Calculated properties

Al4PSb3 [Pmm2], -1% (001) biaxial strain
functional: PET-OMat-S (machine-learned potential)
wavenumber of the lowest-lying optical phonon at the Brillouin zone centre (negative if imaginary): 58.48 1/cm

MgHgSe2 [P3m1]
functional: SevenNet-l3i5 (machine-learned potential)
volume per atom: 29.0 Å3/atom

beta-tridymite SiO2 [P63/mmc], +2.4% uniaxial strain along [11-20]
functional: PBEsol
E(ε) − E(0): 4.371 meV atom⁻¹
uniaxial stress (tension positive): 3.440 GPa

SnZnCu2O4 [P4mm], pressurized to 1 GPa
functional: r2SCAN+D3(BJ)
volume per atom: 13.2 Å3/atom

IrNi3Ge2Si2 [Pm], +2% biaxial strain in the (001) plane
functional: revPBE
DOS within ~0.2 eV of EF: 0.315 states/eV per atom
E(ε) − E(0): 7.648 meV atom⁻¹
mean biaxial stress (tension positive): 4.317 GPa

θ-Al2O3 [C2/m]
functional: GW (G0W0 from PBEsol)
computed band gap: 7.02 eV
measured: band gap = 7.4 eV (θ)

NiCoFe3 [Fmm2]
functional: PBEsol
magnetic moment: 1.97 μB/atom

TiSrO3 [Pm-3m], at the lattice parameters of SrFeO3
functional: PBEsol
VRH shear modulus G: 145.1 GPa
Young's modulus E in the Hill approximation: 366.6 GPa
elastic tensor component C11: 487.2 GPa
elastic tensor component C12: 143.0 GPa
elastic tensor component C44: 129.5 GPa
measured: TiSrO3 (perovskite, Pm-3m): shear modulus = 117 GPa (isotropic aggregate value); unstrained TiSrO3 (Pm-3m): Young's modulus = 285 GPa; unstrained TiSrO3 (cubic perovskite, Pm-3m): C11 = 311.6 GPa (single crystal, 295 K, resonant ultrasound spectroscopy); unstrained TiSrO3 (cubic, Pm-3m): C12 = 100.64 GPa (single crystal, 298 K), C44 = 127 GPa